Simulation summary

formula  symmetry  system  expt.  functional  remark  result
tetragonal Au2MgY  P4/mmm, #123  -  -  DFT (r2SCAN)  -  B0 87 GPa
tetragonal PtSi(110) slab  I4/mcm, #140  11.6 Å slab  bulk PtSi (B31, Pnma): band gap 0 eV (a metal, no gap)  hybrid DFT (HSE06)  -  calculated band gap 0.00 eV
cubic CoCrFeGa  F-43m, #216  -  -  MACE-MPA-0 (machine-learned potential)  without LO-TO splitting  maximum zone-center phonon frequency (no LO-TO splitting) 236 cm-1
rhombohedral CaHSbZn(11-20) slab  R3m, #160  4.3 Å slab  -  mBEEF  doubtful: it includes the strain energy of another functional's geometry  surface formation energy 0.45 J m-2
SrTe  P63/mmc  (10-10) surface, 4.0 Å film  bulk SrTe (Fm-3m): smallest direct gap 3.6 eV (optical spectroscopy)  DFT-LDA  -  calculated minimum direct energy gap 1.621 eV
monoclinic SSb2Te2  P2/m, #10  -  -  r²SCAN+D3(BJ)  -  V/N 30.2 Å³/atom
tetragonal Hg5SeTe4  I-4, #82  -  -  DFT-LDA  doubtful: it includes the strain energy of another functional's geometry  ΔHf -0.14 eV/atom
LaAl2Sn2  Fmmm  -  -  DFT (r2SCAN)  -  calculated band gap 0.00 eV
monoclinic CaCu4In8  C2/m, #12  -  -  DFT (r2SCAN)  -  lattice parameter a 11.15 Å; b lattice parameter 9.576 Å; unit-cell edge length c 5.685 Å
In4PAsSb2  Amm2  -  -  PBEsol+D3  -  ΔHf -0.11 eV/atom
La2YLuO6  R3  neutral O interstitial, 30-atom cell  -  B3PW91  -  calculated largest energy gap near the Fermi level 5.980 eV; calculated energy gap between occupied and unoccupied states 5.980 eV
tetragonal Al2InNP2(100) slab  I-4m2, #119  7.5 Å slab  -  hybrid DFT (HSE06)  -  calculated minimum direct energy gap 1.347 eV
monoclinic Ga2GeN2SiSr4  Pm, #6  -  -  HSEsol  doubtful: it includes the strain energy of another functional's geometry  ΔH_mix relative to Sr2GaGeN (P21/m) and Sr2GaSiN (P21/m) 0.326 meV atom⁻¹
tetragonal Mo2NiRu(100) slab  I4/mmm, #139  5.7 Å slab  -  HISS  -  workfunction 4.33 eV
monoclinic S3Sc6Se2(010) slab  C2/m, #12  16.4 Å slab  -  DFT (r2SCAN)  -  density of electronic states g(E) within roughly 0.2 eV on either side of the Fermi level 0.554 states/eV per atom
hexagonal BaCa3Pd  P6_3/mmc, #194  -  -  DFT (PBEsol)  doubtful  density of electronic states g(E) within roughly 0.2 eV on either side of the Fermi level 0.931 states/eV per atom
monoclinic Ca2Hf3O8(100) slab  C2/m, #12  10.5 Å slab  -  HSEsol  -  ionization potential (IP) 5.17 eV
monoclinic Se3Ti  P2_1/m, #11  -  -  rev-vdW-DF2  -  V/N 21.3 Å³/atom
D03 Fe3Si  -  Mn incorporated on the Fe sublattice (next to 4 Fe and 4 Si), dopant: Mn, 8.33%  -  DFT (r2SCAN)  -  density of electronic states g(E) within roughly 0.4 eV on either side of the Fermi level 0.751 states/eV per atom; spin polarization around the Fermi energy -43.39 %; net magnetic moment of the simulation cell (spin only) 27.28 μ_B; largest local magnetic moment (spin contribution) 2.923 μ_B
Ti5Ru2C3  R-3m  neutral Ru vacancy, 40-atom cell  -  r²SCAN+SOC  -  density of electronic states g(E) within roughly 0.4 eV on either side of the Fermi level 0.503 states/eV per atom
triclinic Ba2Na2O2S4U  P-1, #2  P incorporated on the O sublattice, site fraction 1/6  -  DFT (r2SCAN)  doubtful: it includes the strain energy of another functional's geometry  substitutional energy 5.87 eV
KSnFBr2  P21/m  sheet, 1 layer  -  DFT-LDA  -  electron affinity (EA) 3.18 eV
rhombohedral Ba2BiLuO6  R-3, #148  Sn incorporated on the Bi sublattice, site fraction 1/4  -  vdW-DF-cx  -  net magnetic moment of the simulation cell (spin only) 1 μ_B; largest local magnetic moment (spin contribution) 0.094 μ_B
hexagonal Ge2MoW(11-20) slab  P-6m2, #187  6.3 Å slab  -  hybrid DFT (HSE06)  -  density of electronic states g(E) within roughly 0.2 eV on either side of the Fermi level 0.425 states/eV per atom